- Co3Cu2 [C2/m], +0.8% biaxial strain in the (100) plane: MEAM (force field) volume 11.7 Å³ per atom
- Ca<sub>2</sub>ZrTiO<sub>6</sub> [#123]: DFT-r2SCAN volume 12.7 Å³ per atom
- MgAgP [#62], -1.5% biaxial strain in the (001) plane: CHGNet 0.3.0+D3(BJ) (machine-learned potential) volume 16.7 Å³ per atom
- rhombohedral Bi<sub>2</sub>Se<sub>3</sub> [#166], +1.6% biaxial strain in the (0001) plane: PBEsol+D3(BJ) volume 26.9 Å³ per atom [observed: unstrained Bi2Se3 (R-3m): volume = 28.38 Å³/atom (diffraction)]
- Bi2Ir [P21/c]: MACE-MPA-0 (machine-learned potential) volume 25.5 Å³ per atom
- AlBNAs [#160]: r2SCAN+rVV10 volume 12.7 Å³ per atom
- SnSiO<sub>4</sub> [#20]: DFT-PBEsol volume 16.1 Å³ per atom
- CuIn [#221]: DFT-PBEsol volume 16.7 Å³ per atom
- MnO<sub>2</sub> [#102]: PET-OMat-S+D3(BJ) (machine-learned potential) volume 9.6 Å³ per atom [observed: MnO2 (P42/mnm): volume = 9.26 Å³/atom (diffraction)]
- Ge<sub>3</sub>Si<sub>2</sub> [#166], +2.4% biaxial strain in the (0001) plane: PET-OMAD-S (machine-learned potential) volume 22.3 Å³ per atom
- Al<sub>4</sub>HfZrC<sub>5</sub> [#160], at 4.5 GPa: DFT (LDA) volume 11.3 Å³ per atom
- Mn<sub>3</sub>Ga [#221]: DFT-PBEsol volume 11.6 Å³ per atom
- NbV [#65], -1.2% biaxial strain in the (010) plane: LAK volume 16.3 Å³ per atom
- Cd<sub>6</sub>S<sub>3</sub>Se<sub>2</sub>Te [#156], +0.75% biaxial strain in the (0001) plane: Stillinger-Weber (force field) volume 27.4 Å³ per atom
- ZrTaW<sub>4</sub>N<sub>6</sub> [#156], +1.5% biaxial strain in the (0001) plane: DFT-PBEsol volume 10.5 Å³ per atom
- HfSiO<sub>4</sub> [#11]: MACE-MPA-0 (machine-learned potential) volume 10.9 Å³ per atom [observed: HfSiO4 (I41/amd): volume = 10.73 Å³/atom (diffraction)]